DFT results

Formula & Space group & Case & Theory & Remark & Result & measured \\
\hline
Pd$_{3}$Co & P4/mmm & under biaxial strain of +2% in the (001) plane, other dimensions fixed & HSE06 & without LO-TO splitting & highest zone-center phonon frequency 223 cm-1 & - \\
Mg$_{5}$SeTe$_{4}$ & I$\bar{4}$m2 & lattice parameters set to Mg$_{5}$STe$_{4}$ values & r²SCAN & - & static dielectric constant 7.1 & - \\
Rh$_{2}$TiHf$_{3}$ & P4mm & (001)-plane biaxial strain: -2.25% & LDA+SOC & - & density of states within about 0.2 eV of the Fermi level 0.666 states/eV per atom & - \\
InRuBa$_{2}$O$_{6}$ & Fm$\bar{3}$m & (111)-plane biaxial strain: +0.5% & r²SCAN & not the ground state & volume 14.0 Å³/atom & unstrained InRuBa2O6 (P-3m1): volume = 14.34 Å³/atom (diffraction) \\
PdScSi & P$\bar{6}$m2 & - & r²SCAN & - & formation energy -0.98 eV/atom & - \\
Pd$_{2}$Ge & I4/mmm & - & PBEsol & - & formation energy -0.47 eV/atom & - \\
Sc4AuCu3 & P4/mmm & - & PET-MAD-S 1.6 (machine-learned potential) & - & formation energy -0.43 eV/atom & - \\
GaSc$_{3}$N$_{4}$ & I4/mmm & 5 GPa & r²SCAN & without LO-TO splitting & highest zone-center phonon frequency 590 cm-1 & - \\
Fe$_{2}$LiSi & Fm$\bar{3}$m & - & WC & - & lowest optical phonon at the zone centre (negative if imaginary) 214.2 cm⁻¹ & - \\
AsS$_{2}$ & C2/m & - & r²SCAN+D3(BJ) & - & volume 22.4 Å³/atom & - \\
In2Pd3Zn & P4/mmm & - & r²SCAN+rVV10 & - & density of states within about 0.2 eV of the Fermi level 0.327 states/eV per atom & - \\
NbO & Pm$\bar{3}$m & under biaxial strain of +3% in the (110) plane, other dimensions fixed & HSE06 & - & theoretical band gap 0.00 eV & unstrained NbO (NaCl type, Pm-3m): band gap = 0 eV (a metal, no gap) \\
Pt$_{4}$Zr$_{3}$Sb$_{4}$ & I$\bar{4}$2m & - & r²SCAN & - & mean electron effective mass 0.41 m_e & - \\
Mg3TaN3 & Cmcm & - & SG4 & doubtful: it includes the strain energy of another functional's geometry & formation energy -0.78 eV/atom & - \\
GaLiNa$_{2}$F$_{6}$ & Fm$\bar{3}$m & - & PBEsol & - & formation energy -2.77 eV/atom & - \\
Au$_{2}$Ge$_{2}$BiSb & Pm & - & BEEF-vdW & - & volume 24.2 Å³/atom & - \\
SnInAuPd$_{2}$ & P3m1 & - & LDA & - & density of states within about 0.2 eV of the Fermi level 0.425 states/eV per atom & - \\
GaIrHfMg & F$\bar{4}$3m & - & MS0 & - & formation energy -0.57 eV/atom & - \\
MgZnGeS4 & I-4 & - & HSE06 & - & formation energy -0.85 eV/atom & - \\
AlGaO$_{2}$ & R$\bar{3}$m & - & r²SCAN & without LO-TO splitting & highest zone-center phonon frequency 726 cm-1 & - \\
TaHf$_{3}$C$_{4}$ & Cmmm & - & HSE06 & - & formation energy -1.02 eV/atom & - \\
Zn$_{2}$CaGe$_{2}$ & C2/m & - & MACE-MPA-0 (machine-learned potential) & doubtful & volume 19.6 Å³/atom & Zn2CaGe2 (I4/mmm): volume = 19.23 Å³/atom (diffraction) \\
CaPb$_{2}$SbBr$_{2}$Cl & P4/mmm & - & optB88-vdW & - & density of states within about 0.2 eV of the Fermi level 0.137 states/eV per atom & - \\
Ni$_{2}$SrSi$_{2}$N & I4/mmm & ε_[100] = +1%, uniaxial & r²SCAN & - & lattice constant c 11.78 Å; density 5.249 g/cm³; mean distance to the nearest neighbour 2.073 Å; shortest distance from N to its first shell of neighbours 1.727 Å; longest distance from N to its first shell of neighbours 1.727 Å; mean transverse strain -0.283 % & - \\
BaSi2 & P4332 & -2.4% biaxial strain in the (001) plane & r²SCAN & - & volume 24.8 Å³/atom & unstrained BaSi2 (P-3m1): volume = 25.20 Å³/atom (diffraction) \\
AgSnGaF6 & P3 & -3% biaxial strain in the (0001) plane & PBEsol & without LO-TO splitting & highest zone-center phonon frequency 515 cm-1 & - \\
AlHgIrTi & F$\bar{4}$3m & - & BLYP & - & volume 17.2 Å³/atom & - \\
IrN2 & P21/c & -0.75% uniaxial strain along [100] & r²SCAN & - & lowest optical phonon at the zone centre (negative if imaginary) 177.4 cm⁻¹ & - \\
GeBi$_{2}$Se$_{4}$ & R$\bar{3}$m & - & optB86b-vdW & - & theoretical smallest direct gap 0.330 eV & - \\
ZnCa$_{2}$O$_{2}$I$_{2}$ & C2/m & - & PBEsol & - & formation energy -2.08 eV/atom & - \\
VB$_{3}$ & C2/m & - & HSE06 & - & formation energy -0.58 eV/atom & - \\
Cd$_{2}$Sc & P6/mmm & lattice parameters set to ScZn$_{2}$ values & r²SCAN & without LO-TO splitting & highest zone-center phonon frequency 286 cm-1 & - \\